Calculated properties

We ran vdW-DF-cx on a (010) slab of MnNb (approx. thickness: 11 Å, orientation: {110} (parent cubic basis), substitution: Ti for outermost Mn) and found that its vacuum work function is 4.29 eV.
When Ba2F3H (R3m) is calculated with PBE+D3(BJ), the CBM effective mass is 0.93 m₀.
When the point defect C_N (next to 3 Ti) in N8Sn3Ti3 (P-6) (x_C = 6.25%) is calculated with DFT (PBE), the total spin magnetic moment of the cell is 1 Bohr magnetons and the highest spin moment of any atom is 0.339 Bohr magnetons.
We ran MACE-MPA-0 (machine-learned potential) on wurtzite indium monoarsenide (P63mc) and found that its volume is 29.7 Å³ per atom. When InAs (F-43m) is measured, the volume is 27.79 Å³/atom (diffraction).
When a sheet of 3R-MoTe2 (R3m) (3 layers) is calculated with r²SCAN+rVV10, the cleavage energy is 0.36 J/m2.
When a (0 1 0) slab of orthorhombic magnesium germanium nitride (6.7 Å thick) is calculated with DFT-LDA (remark: doubtful: it includes the strain energy of another functional's geometry), the surface energy per unit area is 1.94 J/m2.
When a (11-20) slab of AuS2Y (P3m1) (6.6 Å thick) is calculated with PET-OMAD-S (machine-learned potential) (remark: doubtful: the cells may differ in a second way, such as a distortion that only some of them made, so their differences needn't come from the stated change), the surface energy per unit area is 0.33 J/m2.
When a (1 0 0) slab of As2NiTe2Zn (Pmn21) (4.3 Å thick) is calculated with DFT (PBEsol), the surface energy per unit area is 0.37 J/m2.